| Crystal | Space group | System | Theory | Remark | Result | experiment |
|---|---|---|---|---|---|---|
| tetragonal Sc2ZrIn | P4/mmm, #123 | - | r²SCAN | - | formation enthalpy -0.31 eV atom⁻¹ | - |
| Na2CdBr4 | Cmmm | -2.25% uniaxial strain along [001] | GGA-PBEsol | - | average electron effective mass 0.35 m0 | - |
| A15 Cr3Ru | Pm-3n | - | r²SCAN | doubtful: the average over energy may be far from the value at the Fermi level itself, and can even change the other way | density of states N(E) averaged over approximately EF ± 0.2 eV 1.309 states/eV per atom | - |
| Sc2Hf2Pd9Pt3 | Fmm2 | - | GGA-PBEsol | - | cell volume per atom 15.4 Å³ per atom | - |
| hexagonal MgAu2Ga | P6_3/mmc, #194 | +0.5% biaxial strain parallel to (11-20) | r²SCAN | - | out-of-plane strain ε⊥ for the (11-20) orientation -0.503 % | - |
| CrB-type MnB | - | +1% biaxial strain parallel to (001) | DFT-LDA | - | total magnetic moment per atom 0.75 μ_B/atom | unstrained MnB (Cmcm): saturation moment per atom = 0.77 μB (10 K, vibrating-sample magnetometry) |
| Sc2BiSbSe6 | Cm | +3% shear strain between [001] and [010] | HSE06+D3 | - | calculated lowest direct bandgap 1.467 eV; E(ε) − E(0) 2.307 meV/atom; τ_shear 0.942 GPa | - |
| tetragonal ordered Hg0.2Mg0.8S | I-4, #82 | +3% [110] uniaxial strain | HSE12 | - | calculated lowest direct bandgap 3.694 eV | - |
| argyrodite Li6PSe5Cl | - | - | LAK | doubtful | hole conductivity effective mass (directional harmonic mean) 2.104 m0 | - |
| tetragonal LaPtAuPb2 | P4/nmm, #129 | - | MS-PBEl | - | cell volume per atom 25.0 Å³ per atom | - |
| orthorhombic Pd6AlSb | Cmmm, #65 | - | r²SCAN | - | density ρ 10.65 g/cm3; mean nearest-neighbour distance 2.754 Å; unit-cell edge length a 5.581 Å; unit-cell parameter b 16.72 Å; cell parameter along the c axis 7.891 Å | - |
| HT-TiPtGe | Pnma | +4.5% shear strain between [001] and [100] | DFT-LDA | doubtful: the average over energy may be far from the value at the Fermi level itself, and can even change the other way | density of states N(E) averaged over approximately EF ± 0.4 eV 0.490 states/eV per atom | - |
| cubic Mn4N | Pm-3m, #221 | -0.8% [111] uniaxial strain | DFT-LDA | - | calculated energy band gap 0.00 eV | - |
| rhombohedral NaNCO | R3m, #160 | -2.4% biaxial strain parallel to (0001) | GGA-PBEsol | - | cell volume per atom 13.7 Å³ per atom | unstrained NaNCO (R3m): volume = 13.93 Å³/atom (diffraction) |
| hexagonal LaCo | P6_3/mmc, #194 | +1% biaxial strain parallel to (0001) | GGA-PBEsol | - | unit-cell edge length a 4.709 Å; cell parameter along the c axis 4.534 Å; density ρ 7.544 g/cm3; mean nearest-neighbour distance 2.607 Å; minimum distance from Co to its nearest neighbors 2.267 Å; longest Co–neighbour distance in the first coordination sphere 2.267 Å | - |
| tetragonal Ag2FeCuP2O8 | P-4, #81 | -1.5% [001] uniaxial strain | HSE | doubtful: it relaxed to a cell whose proportions differ from the given one's by over 8% | highest spin moment of any atom 3.542 Bohr magnetons; E(ε) − E(0) 0.177 meV/atom; σ_uniaxial (tensile > 0) -0.307 GPa | - |